[r²SCAN+rVV10] rhombohedral perovskite KNbO3: computed VBM–CBM gap = 2.63 eV
[r²SCAN] monoclinic ordered SrCd0.5Zn1.5P2 in Pm, monoclinic: computed VBM–CBM gap = 1.07 eV
[DD-RSH-CAM with spin-orbit coupling] trigonal CaZn2P2 in P-3m1, trigonal: computed VBM–CBM gap = 1.60 eV
[HSE] PbV2O6 in C2/m: computed VBM–CBM gap = 2.75 eV [observed: PbV2O6 (Pnma): band gap 2.6 eV]
[r²SCAN+rVV10] orthorhombic InI in Cmcm, orthorhombic: computed VBM–CBM gap = 1.23 eV
[HSE] tetragonal FeAuSe2 in I-42d, tetragonal: computed VBM–CBM gap = 1.14 eV
[HSE] InGaO3 II: computed VBM–CBM gap = 3.34 eV [observed: InGaO3 (β-Ga2O3 type, C2/m): band gap 3.3 eV (approximate)]
[HSE] RbAuI2Br2 in P21/c: computed VBM–CBM gap = 1.63 eV
[HSE] Ba3(BO3)As in P63/mmc: computed VBM–CBM gap = 2.29 eV
[r²SCAN] hexagonal NaBa4Zn2Ga3Bi in P-6m2, hexagonal: computed VBM–CBM gap = 0.00 eV
[DD-r²SCANH with spin-orbit coupling] orthorhombic AgHgNO3 in Imm2, orthorhombic: computed VBM–CBM gap = 3.04 eV
[r²SCAN+rVV10] orthorhombic Tl3IBr2 in Cmcm, orthorhombic: computed VBM–CBM gap = 2.02 eV
[r²SCAN+D4] tetragonal (PCl4)(TeCl5) in P4/n, tetragonal: computed VBM–CBM gap = 1.77 eV
[r²SCAN+rVV10] hexagonal RbScI3 in P63/mmc, hexagonal: computed VBM–CBM gap = 0.00 eV
[r²SCAN] orthorhombic RbHfF5 in Cmcm, orthorhombic: computed VBM–CBM gap = 8.12 eV
[GGA-PBEsol] orthorhombic LaCoSn2 in Cmcm, orthorhombic: computed VBM–CBM gap = 0.00 eV